Calculated properties

Q: What does rev-vdW-DF2 give for WReS₃Te (P3m1)?
A: The atomic volume is 19 Å³/atom.

Task: estimate the DFT (PBE) result for cubic GeTe (Fm-3m).
Answer: atomic volume 27 Å³/atom
In the lab, it shows a volume of 26.81 Å³/atom (diffraction).

Q: What does non-SCC DFTB (tight binding) give for orthorhombic tridymite (SiO₂) (C222₁)?
A: The atomic volume is 14 Å³/atom.
In experiments on it, the volume is 15.08 Å³/atom (diffraction).

Q: What does SevenNet-l3i5 (machine-learned potential) give for Co₂Ni₃Si₁₀ (Immm) (-3% uniaxial strain along [100])?
A: The atomic volume is 13 Å³/atom.

Q: What does DFT (PBE) give for ordered Sn₀.₂₅Ge₀.₁₂₅Si₀.₆₂₅ (Pm)?
A: The atomic volume is 24 Å³/atom.

Task: estimate the MACE-MPA-0 (machine-learned potential) result for GaB₃As₃Sb (Pmm2).
Answer: atomic volume 17 Å³/atom

Task: estimate the PBE+D3(BJ) result for GeSi₂O₆ (C222) (-0.75% uniaxial strain along [001]).
Answer: atomic volume 15 Å³/atom

Task: estimate the DFT (PBEsol) result for HfN (P63mc) (at 5 GPa).
Answer: atomic volume 14 Å³/atom
Experiment gives HfN (Fm-3m) at ambient pressure a volume of 11.53 Å³/atom (diffraction).

Q: What does PET-OMat-S (machine-learned potential) give for ordered Ta₀.₂₅Nb₀.₇₅N (C2) (C2 order with 44% unlike pairs)?
A: The atomic volume is 11 Å³/atom.

Q: What does DFT (PBEsol) give for Pd3Ag (I4/mmm)?
A: The atomic volume is 15 Å³/atom.

Task: estimate the DFT (PBE) result for CsInHf₂O₆ (P4/mmm).
Answer: atomic volume 14 Å³/atom

Task: estimate the DFT (PBE) result for Pd₂NiCd (Pmm2).
Answer: atomic volume 15 Å³/atom

Q: What does SevenNet-l3i5 (machine-learned potential) give for RhCo (P-6m2) (+2.4% biaxial strain in the (10-10) plane)?
A: The atomic volume is 13 Å³/atom.

Task: estimate the PET-OMat-S (machine-learned potential) result for GeHf₃O₈ (C2).
Answer: atomic volume 28 Å³/atom

Task: estimate the MACE-MPA-0 (machine-learned potential) result for ordered PbGe₂.₅Si₂.₅ (P3m1) (-0.8% biaxial strain in the (0001) plane).
Answer: atomic volume 25 Å³/atom

Q: What does DFT (PBEsol) give for zinc-blende GaSb (F-43m) (-2% biaxial strain in the (001) plane)?
A: The atomic volume is 28 Å³/atom.